Simulation summary

GeSn2N4 (P21/m) | PBEsol (remark: doubtful) | harmonic mean of the directional hole effective masses 4.368 m₀
2H-tantalum disulfide (P63/mmc, hexagonal), freestanding sheet, 2-layer | PBE | workfunction 5.97 eV; vs lab value: TaS2 (P63/mmc): work function 5.6 eV
beta-tungsten disilicide, neutral vacancy on the silicon sublattice, Si-rich environment, 27 atoms per supercell | PET-OMAD-S (machine-learned potential) | defect formation energy 1.08 eV
4H-gold | PBEsol | mean atomic volume 17.0 Å3/atom; vs lab value: Au (Fm-3m): volume 16.96 Å³/atom (diffraction)
magnesium zinc oxide MgZnO2 (P4/mmm, tetragonal), (110) surface, t_film = 4.2 Å | PET-OMAD-S (machine-learned potential) | surface energy 0.82 J/m^2
Ge5N8Si (Pm, monoclinic), neutral vacancy on the germanium sublattice (site 3 of 5), 28-atom supercell | HSE03 | calculated largest gap near EF 1.221 eV | calculated HOMO-LUMO energy gap ΔEHL 0.232 eV | total spin magnetic moment of the cell 4 μB | largest local spin magnetic moment μ_spin 0.619 μB
BiO7SbSn2 (Imma, orthorhombic) | BLYP | harmonic mean of the directional hole effective masses 2.322 m₀
InGaAs2 (P3m1), (11-20) surface, 4.2 Å film | PBEsol | calculated Eg 1.74 eV; vs lab value: Ga0.5In0.5As (alloy): band gap 0.8 eV (polycrystal, 100 K, direct, n = 5e16 to 2.5e18 cm-3, photoconductivity)
lithium hydrosulfide (Pmc21, orthorhombic) | PBEsol | unit-cell parameter a 6.110 Å | unit-cell edge length b 3.865 Å | lattice constant c 7.725 Å; vs lab value: a = 6.149, b = 3.938, c = 7.834 Å (diffraction, on the paper's own axes)
Mo2STe3 (Pmc21) | rev-vdW-DF2 | unit-cell parameter a 3.439 Å | unit-cell edge length b 5.940 Å | lattice constant c 13.94 Å | ρ 7.076 g/cm³ | average nearest-neighbor distance 2.571 Å | average layer-to-layer distance 6.971 Å
Cl4N4SnTiZr2 (Fmm2, orthorhombic), freestanding sheet, 2-layer | r2SCAN+D3(BJ) | calculated Eg (direct) 1.752 eV
orthorhombic barium hydride (001), t_film = 3.9 Å | PBEsol+D3(BJ) | calculated Eg 2.48 eV
strontium (Im-3m, cubic) | PBEsol | electronic DOS in a window of about ±0.4 eV centered on the Fermi energy 1.284 states/eV per atom | isotropic shear modulus μ (Hill approximation) 7.17 GPa | modulus of elasticity (Hill average) 18.16 GPa | C11 15.54 GPa | C12 11.69 GPa | C44 15.82 GPa; vs lab value: Sr (fcc, Fm-3m): Young's modulus 16 GPa; Sr (α (A1), Fm-3m): shear modulus 6.03 GPa (298 K)
gadolinium yttrium bromide GdYBr6 (C2, monoclinic), freestanding sheet, number of layers: 1 | PBE+D3(BJ) | ionization energy 7.47 eV
orthorhombic germanium selenide, freestanding sheet, 4-layer | r2SCAN | ionization energy 4.81 eV; vs lab value: GeSe (orthorhombic (GeS-type, Pnma)): ionisation energy 5.47 eV (photoemission)
γ-brass Ir2Zn11, ruthenium substitutional on iridium, 1/4 substitution | LAK (remark: doubtful: it includes the strain energy of another functional's geometry) | substitution energy E_sub 0.81 eV
WSeTe (P63mc), sheet, 2 layers | HSE06 (remark: doubtful) | EA 4.41 eV
Na4O12I3Br (R3) | PBE (remark: doubtful: it includes the strain energy of another functional's geometry) | formation enthalpy -0.82 eV/atom
CNTi2 (110) (P4/mmm, tetragonal), t_film = 8.6 Å | PBE | surface energy 1.36 J/m^2
Pd2Se3Te (P21, monoclinic) | PBEsol | mean atomic volume 20.4 Å3/atom
B2 OsTi (110) (Pm-3m, cubic), t_film = 6.5 Å | PBE | electronic DOS in a window of about ±0.2 eV centered on the Fermi energy 0.833 states/eV per atom
GeHfO6Si (P2, monoclinic) | PBEsol | mean atomic volume 18.0 Å3/atom
SrAuAs (Cmcm), Si substituting for As, under +3% of biaxial strain in the (10-10) plane (on the ordered crystal's own axes), 1 in 8 | PBE+D3(BJ)-ATM (remark: doubtful) | total spin magnetic moment of the cell 0.107 μB | largest local spin magnetic moment μ_spin 0.009 μB
platinum cobalt silicide PtCo2Si6 (Immm, orthorhombic), (001) surface, t_film = 22.8 Å | PBE | workfunction 4.87 eV
barium strontium hafnium oxide BaSrHf2O6 (Cmmm, orthorhombic), neutral vacancy on the hafnium sublattice, 30-atom host supercell, chemical potentials taken from the elemental phases | r2SCAN | defect formation energy 17.74 eV
C3Hf2N2NbZr2 (Imm2, orthorhombic) | PET-MAD-S 1.6 (machine-learned potential) | mean atomic volume 12.1 Å3/atom
face-centered cubic technetium (001), t_film = 7.7 Å | LDA | electronic DOS in a window of about ±0.2 eV centered on the Fermi energy 1.279 states/eV per atom
CsCl-type cesium bromide (110) (Pm-3m, cubic), t_film = 9.0 Å | HSE06@PBE | ionization energy 6.01 eV; vs lab value: CsBr (Pm-3m): ionisation energy 7.29 eV (photoelectric threshold)
niobium titanium oxide NbTiO4 (Cmmm, orthorhombic), (100) surface, t_film = 13.4 Å | PBE | calculated Eg 0.00 eV
2H epsilon-gallium selenide, cadmium substitutional on gallium (site 1 of 2), 1/16 substitution | PBEsol+D3(BJ) (remark: doubtful: the moment doesn't fit the electron count, so bands are partly filled on this k-mesh) | total spin magnetic moment of the cell 0.547 μB | largest local spin magnetic moment μ_spin 0.047 μB
AsO8PSc2 (I-4m2, tetragonal), neutral vacancy on the oxygen sublattice (next to 1 P), 48-atom host supercell, chemical potentials taken from the elemental phases | MACE-MPA-0 (machine-learned potential) | defect formation energy 4.52 eV
Pb2SnSSe2 (P3m1), (11-20) surface, 4.3 Å film | PBE | EA 3.27 eV